Calculated properties

## AcSbOS2 (P4/nmm)
r²SCAN+rVV10 results
zz component of the Ac electric-field-gradient tensor in its principal axis system: 17.5 ×10²¹ V/m²
Ac-site field-gradient asymmetry parameter: 0.00
zz component of the Sb electric-field-gradient tensor in its principal axis system: -28.4 ×10²¹ V/m²
Sb-site field-gradient asymmetry parameter: 0.00
magnitude of CQ(Sb): 372 MHz
highest nuclear quadrupole resonance frequency of antimony: 112 MHz

## TiIr (P4/mmm)
r2SCAN meta-GGA results
real relative permittivity (n² − k²) at 633 nm: 15
ε2 at 633 nm: 26

## Rb2BeGeBr6 (R3)
r²SCAN+rVV10 shifted to the HSE06 gap results
refractive index in the long-wavelength limit: 1.83
optical dielectric constant: 3.36
refractive index n (λ = 589 nm): 1.89
Δn (long-wavelength limit): 0.067
birefringence value (Δn) at λ = 589 nm: 0.073
V-number: 21

## Sc5Sb4Se (Immm)
r2SCAN meta-GGA results
real relative permittivity (n² − k²) at 633 nm: 8.9
ε2 at 633 nm: 13

## tungsten(VI) oxide (R-3c)
r²SCAN + spin-orbit coupling results
SOC-induced valence-band spin splitting: 0.00 meV
k-linear spin-splitting coefficient of the valence band: 0.00 eV Å
conduction band spin-splitting energy: 0.00 meV
linear spin-splitting coefficient of the conduction band: 0.00 eV Å

## AuSn2 (Pnnm)
r2SCAN meta-GGA results
unscreened intraband plasma energy: 5.82 eV
minimum unscreened plasma energy over polarizations: 4.30 eV
lowest volume plasmon energy Ep: 12.67 eV
LSPR quality factor −ε′/ε″ (λ = 633 nm): 0.34
solar absorptance at zero transmittance: 32 %
visible light transmittance of a 10 nm film: 11 %

## SnS (R3m)
r²SCAN+rVV10 shifted to the HSE06 gap results
refractive index in the long-wavelength limit: 5.95
optical dielectric constant: 35.4
refractive index n (λ = 589 nm): 4.76
Δn (long-wavelength limit): 0.124
birefringence value (Δn) at λ = 589 nm: 0.122
direct absorption onset at α = 1 μm⁻¹: 0.28 eV
experiment: SnS (Pnma): electronic permittivity 14 (single crystal, along c, 300 K, oscillator fit to polarised far-infrared reflectivity); SnS (orthorhombic): refractive index 3.6 (single crystal, infrared, extrapolated to zero wavelength, excluding lattice and free-carrier parts, infrared reflection)

## Ba2Sr3Mg4 (P-3m1)
r2SCAN meta-GGA results
g(EF): 0.97 per eV per atom

## RbAc2PaS6 (R3)
r²SCAN+rVV10 results
number of electrons in occupied 5f states per Pa atom: 1.7
protactinium 5f band centre (filled states only, valence band top at zero): -0.84 eV
number of electrons in occupied 3p states per S atom: 4.6
sulfur 3p band centre (filled states only, valence band top at zero): -1.29 eV

## Sr2LaMn2O7 (I4mm)
r²SCAN+U results
transport spin polarization: 100 %

## rubidium manganese bromide (P6_3/mmc)
r²SCAN+U+rVV10 results
magnitude of CQ(Mn): 2.21 MHz
highest nuclear quadrupole resonance frequency of manganese: 0.662 MHz
zz component of the Br electric-field-gradient tensor in its principal axis system: -11.3 ×10²¹ V/m²
Br-site field-gradient asymmetry parameter: 0.55
magnitude of CQ(Br): 84.3 MHz
highest nuclear quadrupole resonance frequency of bromine: 44.3 MHz

## SrBi3Fe3TiO12 (R3)
r²SCAN+U results
average Sr Bader charge: 1.63 e
average Bi Bader charge: 1.95 e
average Fe Bader charge: 1.91 e
average Ti Bader charge: 2.34 e
average O Bader charge: -1.29 e